Simulation summary

PBE gives Ba2TiPbO6 (space group P4/mmm, no. 123) (at 10 GPa) a lattice parameter a of 4.102 angstrom, a c of 8.150 angstrom, a theoretical density of 7.578 g/cc, an average nearest-neighbour interatomic distance of 2.158 angstrom, a smallest first-neighbour distance of titanium of 1.897 angstrom and a maximum first-shell bond length around titanium of 2.051 angstrom. PBE predicts that cubic KBH4 (space group F-43m, no. 216) (-1% uniaxial strain along [110]) has a theoretical density of 1.193 g/cc, an average nearest-neighbour interatomic distance of 1.494 angstrom, a smallest first-neighbour distance of boron of 1.229 angstrom, a maximum first-shell bond length around boron of 1.230 angstrom and a mean strain normal to the load axis of 0.263 %. As measured, unstrained KBH4 (cubic, F-43m) has a density of 1.178 g/cm³. PBEsol gives GaB2N2As (space group P3m1, no. 156) (at 7.5 GPa) an atomic volume of 10 Å³/atom. LDA predicts that VRuSi (space group F-43m, no. 216) has an atomic volume of 15 Å³/atom. LDA gives In3GaO6 (space group R3, no. 146) (+2% biaxial strain in the (0001) plane) an atomic volume of 12 Å³/atom. r²SCAN gives alpha-Mg3Sb2 (-2.25% biaxial strain in the (0001) plane, other dimensions held) a lowest optical phonon frequency at Γ (imaginary shown as negative) of 83.00 cm^-1. PBE+D3(BJ) gives Tl4O3 (space group P2_1/m, no. 11) a mean distance between the Tl site and its first-shell neighbors of 2.415 angstrom. PBEsol gives CaZrTa2O8 (space group C2, no. 5) (-1.5% biaxial strain in the (100) plane, other dimensions held) an average electron effective mass of 1.16 mₑ. MACE-MPA-0 (machine-learned potential) gives Sn2GeSiO8 (space group Cmm2, no. 35) a formation enthalpy of -2.0 eV atom⁻¹. PBE gives AgAuCuSn (space group P3m1, no. 156) a calculated band gap Eg of 0.0 eV. PBEsol predicts that GaAlAs2 (space group Cm, no. 8) (-1% biaxial strain in the (001) plane) has a directional harmonic mean hole mass ⟨1/mh*⟩⁻¹ of 0.195 mₑ, a ΔE vs. the undeformed cell of 1.917 meV atom⁻¹ and a mean biaxial stress (tension positive) of -1.332 GPa. optB88-vdW predicts that TaNbC2 (space group R-3m) has an atomic volume of 11 Å³/atom. vdW-DF-cx gives zinc-blende GaAs (space group F-43m, no. 216) (+2% uniaxial strain along [111]) an atomic volume of 24 Å³/atom. As measured, unstrained GaAs (F-43m) has a volume of 22.59 Å³/atom (diffraction). PBE gives ScNbH2 (space group Pmmm) an atomic volume of 12 Å³/atom. PET-OMAD-S (machine-learned potential) predicts that InGaAs2N4 (space group P3m1, no. 156) has a lowest optical phonon frequency at Γ (imaginary shown as negative) of 61.40 cm^-1. PBEsol predicts that CoTiCu2 (space group Pmmm, no. 47) has a lowest optical phonon frequency at Γ (imaginary shown as negative) of 98.82 cm^-1. PBE+U gives BaGd2Ta2O9 (space group Aea2, no. 41) a formation enthalpy of -3.6 eV atom⁻¹. EAM (force field) gives B2 CuZr (+3% biaxial strain in the (111) plane) (remark: without LO-TO splitting) a highest-frequency Γ mode without LO–TO splitting of 197 cm^-1. LDA predicts that AlB2N3 (space group Amm2) (at 1 GPa) has an atomic volume of 9 Å³/atom. GFN1-xTB (tight binding) predicts that SnSi5Ge6 (space group Pmm2, no. 25) (-0.75% uniaxial strain along [010]) has a ΔE vs. the undeformed cell of 0.399 meV atom⁻¹ and a uniaxial stress σ (positive in tension) of -0.739 GPa. SevenNet-l3i5+D3(BJ) (machine-learned potential) gives Cs2AgGaCl6 (space group P-3m1, no. 164) (remark: without LO-TO splitting) a highest-frequency Γ mode without LO–TO splitting of 257 cm^-1. PBE0 gives kesterite Cu2ZnSnSe4 (space group I-4, no. 82) (-0.75% biaxial strain in the (001) plane) a calculated direct band gap of 1.370 eV. As measured, unstrained Cu2ZnSnSe4 (tetragonal, I-4) has a band gap of 1.0 eV. HSE03 predicts that GaAl2N2Sb (space group P3m1) has a calculated band gap Eg of 0.0 eV. HSE06 gives Al6P2As3Sb (space group Cm, no. 8) (+1.6% uniaxial strain along [001]) a calculated direct band gap of 2.091 eV.